DFT results

## NaInGe2O6 (space group C2/c)
HSE06 results
lattice constant a: 10.29 Å
lattice constant b: 9.215 Å
lattice constant c: 5.635 Å
measured: a = 10.222, b = 9.181, c = 5.593 Å (single crystal, 293 K, single-crystal X-ray diffraction, on the paper's own axes)

## alpha-MoO3, Mn dopant on a Mo site, 12.5% Mn
r2SCAN+rVV10 results
lattice constant a: 13.60 Å
lattice constant b: 3.659 Å
lattice constant c: 3.916 Å
mean distance from the doped site to its 4 nearest neighbours: 1.737 Å
change in volume per atom: -1.464 %

## CsCl-type NiAl, Zn dopant on an Al site, 12.5% Zn
r²SCAN results
lattice constant a: 2.860 Å
mean distance from the doped site to its 8 nearest neighbours: 2.495 Å
change in volume per atom: -0.104 %

## Co5Pd2Ni (space group R3m, No. 160), Al dopant on a Co site (site 2 of 5), 5% Al
PBEsol results
lattice constant a: 2.567 Å
lattice constant c: 49.30 Å
mean distance from the doped site to its 12 nearest neighbours: 2.566 Å
change in volume per atom: 0.668 %

## SrZrAs2O8 (space group C2/m, No. 12)
HSE06 results
lattice constant a: 8.585 Å
lattice constant b: 5.608 Å
lattice constant c: 7.631 Å
density: 4.129 g/cm³
mean distance to the nearest neighbour: 1.782 Å
mean distance from Sr to its 6 nearest neighbours: 2.631 Å

## Ta2PdS6 (space group C2/m, No. 12), Zr dopant on a Ta site, 1 in 6
r2SCAN+D3(BJ) results
lattice constant a: 11.90 Å
lattice constant b: 3.282 Å
lattice constant c: 10.01 Å
mean distance from the doped site to its 7 nearest neighbours: 2.589 Å
change in volume per atom: 1.090 %

## PtZn3 (space group I4/mmm, No. 139), Ir dopant on a Pt site, 1 in 9
r²SCAN results
lattice constant a: 3.737 Å
lattice constant c: 7.957 Å
mean distance from the doped site to its 12 nearest neighbours: 2.680 Å
change in volume per atom: -0.258 %

## ordered Mg0.25Cd0.25Hg0.5Te (space group R3m, No. 160), Zn dopant on a Cd site, 1 in 4
r²SCAN results
lattice constant a: 4.612 Å
lattice constant c: 45.03 Å
mean distance from the doped site to its 4 nearest neighbours: 2.691 Å
change in volume per atom: -1.261 %

## Sn2TiO4 (space group P42/mbc, No. 135), W dopant on a Ti site, 1 in 4
r²SCAN results
lattice constant a: 8.620 Å
lattice constant c: 5.836 Å
mean distance from the doped site to its 6 nearest neighbours: 1.985 Å
change in volume per atom: 0.510 %

## Ga6Ge5 (space group R-3c)
r²SCAN results
lattice constant a: 11.50 Å
lattice constant c: 11.60 Å

## ordered Ga0.8Al0.2P0.4As0.6 (space group Imm2, No. 44), Te dopant on an As site (site 2 of 3), 1 in 15
r²SCAN results
lattice constant a: 3.975 Å
lattice constant b: 3.981 Å
lattice constant c: 27.91 Å
mean distance from the doped site to its 4 nearest neighbours: 2.676 Å
change in volume per atom: 1.522 %

## 15R-SiC
r²SCAN results
lattice constant a: 3.078 Å
lattice constant c: 37.77 Å
measured: a = 3.073, c = 37.7 Å (15R1 (cchch stacking), hexagonal axes)

## Pb5Sn2Se2Te5 (space group Cm, No. 8), Na dopant on a Pb site (site 5 of 5), 1 in 15
r²SCAN results
lattice constant a: 7.751 Å
lattice constant b: 4.511 Å
lattice constant c: 25.97 Å
mean distance from the doped site to its 6 nearest neighbours: 3.242 Å
change in volume per atom: -0.810 %

## Ba2Bi2O2Te3 (space group C2/m, No. 12)
r²SCAN results
lattice constant a: 14.70 Å
lattice constant b: 4.402 Å
lattice constant c: 10.08 Å
density: 6.645 g/cm³
mean distance to the nearest neighbour: 2.572 Å
β of the conventional cell: 122.0 °

## Ca2CuO3 (space group Immm, No. 71), Y dopant on a Ca site, 25% Y
r²SCAN results
lattice constant a: 3.213 Å
lattice constant b: 3.709 Å
lattice constant c: 12.60 Å
mean distance from the doped site to its 7 nearest neighbours: 2.402 Å
change in volume per atom: 0.920 %

## In5GaP3As3 (space group Pm, No. 6)
r²SCAN results
lattice constant a: 7.270 Å
lattice constant b: 4.189 Å
lattice constant c: 10.28 Å

## Ni10Sn3 (space group P63/m, No. 176), Sb dopant on a Sn site, 1 in 6
r²SCAN results
lattice constant a: 7.010 Å
lattice constant c: 7.667 Å
mean distance from the doped site to its 13 nearest neighbours: 2.690 Å
change in volume per atom: 0.042 %

## ordered In0.2Ga0.8As (space group I-4m2, No. 119)
r²SCAN results
lattice constant a: 4.062 Å
lattice constant c: 28.89 Å

## Ga2Al3O8 (space group C2/m), P substituting for O (site 1 of 3), 1 in 16
r²SCAN results
lattice constant a: 10.76 Å
lattice constant b: 5.809 Å
lattice constant c: 4.906 Å
mean distance from the doped site to its 4 nearest neighbours: 2.014 Å
change in volume per atom: 11.60 %

## Rb3O4F (space group I4/mmm)
r²SCAN results
lattice constant a: 4.055 Å
lattice constant c: 19.69 Å
density: 3.482 g/cm³
mean distance to the nearest neighbour: 2.038 Å
shortest distance between two atoms: 1.330 Å

## WRh5 (space group Amm2, No. 38)
r²SCAN results
lattice constant a: 4.351 Å
lattice constant b: 2.735 Å
lattice constant c: 14.13 Å
density: 13.80 g/cm³
mean distance to the nearest neighbour: 2.673 Å
shortest distance between two atoms: 2.665 Å

## Mg5Pd4In4 (space group I4/m, No. 87)
r²SCAN results
lattice constant a: 12.19 Å
lattice constant c: 3.459 Å
density: 6.506 g/cm³
mean distance to the nearest neighbour: 2.720 Å
shortest distance between two atoms: 2.709 Å

## Cs2ZnS2 (space group Ibam, No. 72), Rb dopant on a Cs site, 1 in 12
r²SCAN results
lattice constant a: 7.252 Å
lattice constant b: 13.87 Å
lattice constant c: 6.381 Å
mean distance from the doped site to its 10 nearest neighbours: 3.612 Å
change in volume per atom: -0.801 %

## CoAl2S4 (space group I41/amd, No. 141), Hg dopant on an Al site, 1 in 8
r²SCAN results
remark: not the ground state
lattice constant a: 7.103 Å
lattice constant c: 10.03 Å
mean distance from the doped site to its 6 nearest neighbours: 2.611 Å
change in volume per atom: 2.113 %

## Y3Sc2In3N8 (space group C2/m, No. 12)
r²SCAN results
lattice constant a: 21.98 Å
lattice constant b: 3.355 Å
lattice constant c: 5.692 Å

## LaNiAl (space group P21/c), Si substituting for Al, 1 in 8
r²SCAN results
lattice constant a: 5.985 Å
lattice constant b: 6.429 Å
lattice constant c: 8.016 Å
mean distance from the doped site to its 3 nearest neighbours: 2.292 Å
change in volume per atom: -0.898 %

## Rb2Ag4S3 (space group C2/m, No. 12), Se dopant on a S site (site 2 of 3), 1 in 12
r²SCAN results
lattice constant a: 18.13 Å
lattice constant b: 4.315 Å
lattice constant c: 11.88 Å
mean distance from the doped site to its 3 nearest neighbours: 2.649 Å
change in volume per atom: 0.794 %

## Ca2HfBiO6 (space group C2/m)
r²SCAN results
lattice constant a: 9.949 Å
lattice constant b: 5.853 Å
lattice constant c: 5.762 Å
density: 6.772 g/cm³
mean distance to the nearest neighbour: 2.136 Å
β of the conventional cell: 124.5 °

## FeCo3Ni (space group R3m), Ru substituting for Fe, 1 in 7
PBEsol results
lattice constant a: 2.461 Å
lattice constant c: 30.30 Å
mean distance from the doped site to its 12 nearest neighbours: 2.496 Å
change in volume per atom: 0.475 %

## Ca5Ir3O12 (space group P-62m), Pb substituting for Ca (6-fold site), 1 in 10
r²SCAN results
lattice constant a: 9.417 Å
lattice constant c: 3.220 Å
mean distance from the doped site to its 6 nearest neighbours: 2.432 Å
change in volume per atom: 0.704 %

## alpha-SrSiO3 (space group C2/c, No. 15)
r²SCAN results
lattice constant a: 12.35 Å
lattice constant b: 7.152 Å
lattice constant c: 10.89 Å
β of the conventional cell: 111.6 °
measured: a = 12.305, b = 7.129, c = 10.861 Å (single crystal, single-crystal diffraction, on the paper's own axes)

## PdSnF6 (space group P-31c, No. 163), In dopant on a Pd site, 1 in 6
r²SCAN results
lattice constant a: 5.137 Å
lattice constant c: 9.924 Å
mean distance from the doped site to its 6 nearest neighbours: 2.094 Å
change in volume per atom: 1.950 %